Task: estimate the DFT-PBE result for NbP (P-6m2).
Answer: cell volume per atom 16.0 Å³/atom

Experiment gives BrH2LiO (Cmcm) a volume of 12.80 Å³/atom (diffraction).
Q: What does DFT-PBEsol give for BrH2LiO (No. 63)?
A: The cell volume per atom is 12.2 Å³/atom.

Task: estimate the DFT-PBE result for hexagonal Cl3CsMg (No. 194) ((0001) in-plane biaxial strain of -1.2%).
Answer: cell volume per atom 29.4 Å³/atom

Q: What does DFT-PBE give for CoNi2Ru (No. 9) (under uniaxial strain of +1.2% in the [100] direction)?
A: The cell volume per atom is 11.8 Å³/atom.

As measured, unstrained O2Ti (P42/mnm) has a volume of 10.38 Å³/atom (diffraction).
Q: What does PET-MAD-S 1.6 (machine-learned potential) give for O2Ti (No. 154) (under uniaxial strain of -0.8% in the [1-100] direction)?
A: The cell volume per atom is 19.7 Å³/atom.

Q: What does DFT-PBEsol give for Li2Te4Zn3 (No. 215)?
A: The cell volume per atom is 26.0 Å³/atom.

Task: estimate the DFT-PBEsol result for Pb3Ti2SiO9 (P4/mmm) (at 2.5 GPa).
Answer: cell volume per atom 11.3 Å³/atom

Task: estimate the PET-OMat-S (machine-learned potential) result for C6GeSi5 (No. 157) ((10-10) in-plane biaxial strain of +0.5%).
Answer: cell volume per atom 10.9 Å³/atom

Q: What does PBE+D3(BJ) give for B5GaN3Sb3 (No. 5) (1.5 GPa)?
A: The cell volume per atom is 17.3 Å³/atom.

Task: estimate the CHGNet 0.3.0 (machine-learned potential) result for ScAl3O6 (Cm) (+3.6% biaxial strain in the (100) plane).
Answer: cell volume per atom 10.9 Å³/atom

Q: What does PET-OMAD-S (machine-learned potential) give for CoNiSi2 (No. 31) ((100) in-plane biaxial strain of -1.5%)?
A: The cell volume per atom is 11.6 Å³/atom.

Task: estimate the DFT-PBEsol result for Co2IrPd2Si5 (No. 99).
Answer: cell volume per atom 12.3 Å³/atom

Q: What does PBE+D3(BJ) give for Bi4Sb2Te5Se (P3m1) (+1% biaxial strain in the (0001) plane)?
A: The cell volume per atom is 32.3 Å³/atom.

In experiments on unstrained Ge2In2O7 (C2/m), the volume is 12.54 Å³/atom (diffraction).
Q: What does DFT-PBE give for Ge2In2O7 (No. 227) ((110) in-plane biaxial strain of +1%)?
A: The cell volume per atom is 11.1 Å³/atom.

Measurements on unstrained BaCl2 (Fm-3m) find a volume of 32.95 Å³/atom (diffraction).
Task: estimate the DFT (LDA) result for cubic BaCl2 (No. 225) (under uniaxial strain of +0.75% in the [001] direction).
Answer: cell volume per atom 30.4 Å³/atom

Q: What does MACE-MPA-0 (machine-learned potential) give for CdMnO2 (No. 166) ((0001) in-plane biaxial strain of +1.5%) (remark: not the ground state)?
A: The cell volume per atom is 12.8 Å³/atom.

Q: What does DFT-PBEsol give for C14 Laves phase NbFe2 (P63/mmc) (remark: doubtful)?
A: The cell volume per atom is 12.4 Å³/atom.

Q: What does PET-OMat-S (machine-learned potential) give for GeSiTaTi (No. 47) ((001) in-plane biaxial strain of +2%)?
A: The cell volume per atom is 16.2 Å³/atom.

Task: estimate the PET-MAD-S 1.6 (machine-learned potential) result for ordered Hg0.5Zn0.5S (No. 186).
Answer: cell volume per atom 22.7 Å³/atom

Task: estimate the GFN1-xTB (tight binding) result for CN2Ti3 (No. 12) (atomic ordering with C2/m symmetry).
Answer: cell volume per atom 9.4 Å³/atom

Q: What does DFT-PBEsol give for ordered Cd0.5Zn0.5Te (No. 156)?
A: The cell volume per atom is 31.1 Å³/atom.

Task: estimate the SevenNet-l3i5 (machine-learned potential) result for BN4ScY2 (No. 139).
Answer: cell volume per atom 12.5 Å³/atom

Measurements on MoN (P63mc) find a volume of 10.01 Å³/atom (diffraction).
Task: estimate the DFT-PBEsol result for NiAs-type MoN (No. 194).
Answer: cell volume per atom 9.9 Å³/atom

Q: What does PET-MAD-S 1.6 (machine-learned potential) give for ordered AlP0.8As0.2 (No. 82) (under uniaxial strain of +2.4% in the [001] direction)?
A: The cell volume per atom is 21.2 Å³/atom.